DFT results

NaLiBa2F6 [P21/c], metal: Li by r2SCAN → cathodic limit vs. Li 0.53 V, theoretical Li capacity of the first reduction plateau 64 mAh/g, V_ox vs. Li 6.40 V, first-step Li extraction capacity 64 mAh/g
CeRh2Si [Cmcm, orthorhombic] by PBE → net magnetization 0.13 μB/atom
lead iron tantalate (Pb2FeTaO6) [Amm2, orthorhombic] by r2SCAN+U → mass density 9.46 g/cm³, ΔE vs. competing phases 25 meV atom⁻¹
CaCo [P63/mmc] by r2SCAN → largest atom-resolved magnetic moment 1.66 μ_B, magnetisation μ_0M 0.00 T, magnitude of the spin polarization at the Fermi level 0.0 %, energy change from FM to the most stable non-FM ordering -91.1 meV per magnetic atom
YIrH6 [R-3m, rhombohedral] by r2SCAN → shear modulus μ 49 GPa, Young's modulus (Y) 123 GPa
Rb3La2Ir2O12 [P-4m2] by r2SCAN → net magnetization 0.00 μB/atom
KLuBeF6 [P21/m] by HSE06 → formation energy from the elements -3.72 eV atom⁻¹
LiMnVF6 [P312, trigonal] by PBE → mass density 3.62 g/cm³, ΔE vs. competing phases 26 meV atom⁻¹, energy of cohesion 4.67 eV atom⁻¹; vs experiment: LiMnVF6 (trigonal, LiMnGaF6 type, P321): density 3.705 g/cm³ (X-ray density)
Cs2CdTcCl6 [Fm-3m, cubic] by r2SCAN → formation energy from the elements -1.55 eV atom⁻¹
NaCuS [P4/nmm, tetragonal], spin-restricted by r2SCAN → mass density 3.96 g/cm³, energy of cohesion 3.40 eV atom⁻¹
LaNiO3 [C2/m, monoclinic] by r2SCAN+rVV10 → net magnetization 0.20 μB/atom
anti-Ruddlesden-Popper Ca4Sb2O by r2SCAN+rVV10 → mass density 3.95 g/cm³, ΔE vs. competing phases -74 meV atom⁻¹, energy of cohesion 4.35 eV atom⁻¹
GaMoO3 [R32, rhombohedral] by r2SCAN+U → mass density 6.57 g/cm³, ΔE vs. competing phases 20 meV atom⁻¹
NaLi2Si [F-43m, cubic] by PBE → net magnetization 0.00 μB/atom
IrPS [Pca21, orthorhombic] by r2SCAN → formation energy from the elements -0.89 eV atom⁻¹
Sc2TiB5 [Cmcm, orthorhombic] by PBE → atomic volume 10.2 Å³/atom
Cu2ZrCl6 [P-31m] by HSE06+D3 → net magnetization 0.00 μB/atom
MnIrP [F-43m, cubic] by r2SCAN → atomic volume 14.2 Å³/atom
KTlOF2 [P4/mmm] by r2SCAN → net magnetization 0.00 μB/atom
lithium nickelate (LiNiO2) [C2/c, monoclinic] by HSE06 → formation energy from the elements -1.51 eV atom⁻¹; vs experiment: LiNiO2 (R-3m): formation enthalpy -593.2 kJ/mol (powder, 298 K, high-temperature oxide melt drop solution calorimetry)
SmMg3N3 [R3m, rhombohedral] by r2SCAN → formation energy from the elements -0.98 eV atom⁻¹
Mn(BF4)F [P-1, triclinic] by r2SCAN+U → atomic volume 12.4 Å³/atom
geikielite (magnesium metatitanate) [R-3, rhombohedral] by HSE06 → computed E_g (direct) 5.33 eV; vs experiment: band gap 3.7 eV (298 K)
B2 IrAl by PBE → net magnetization 0.00 μB/atom
Sc2PtBe [Fm-3m] by r2SCAN → mass density 7.20 g/cm³, ΔE vs. competing phases 129 meV atom⁻¹, energy of cohesion 5.08 eV atom⁻¹, Fermi-level density of states 0.48 per eV per atom
NpRu2Al [Fm-3m, cubic] by r2SCAN → formation energy from the elements -0.53 eV atom⁻¹
Zr4NiPd [I422, tetragonal] by r2SCAN → atomic volume 19.3 Å³/atom
TiGeSe3 [P-1, triclinic] by r2SCAN+rVV10 → net magnetization 0.00 μB/atom
Cr3OsO8 [Pmmm], transition: Curie by PBE force theorem → paramagnetic Curie temperature θ_p (force theorem) 413 K
RuSb2Te [Immm, orthorhombic] by r2SCAN → net magnetization 0.00 μB/atom
ZnInAlTe4 [I-4, tetragonal] by HSE06 → computed E_g (direct) 1.76 eV, mass density 5.22 g/cm³
K2NiO3 [Cmcm] by r2SCAN → largest atom-resolved magnetic moment 1.79 μ_B, magnetisation μ_0M 0.00 T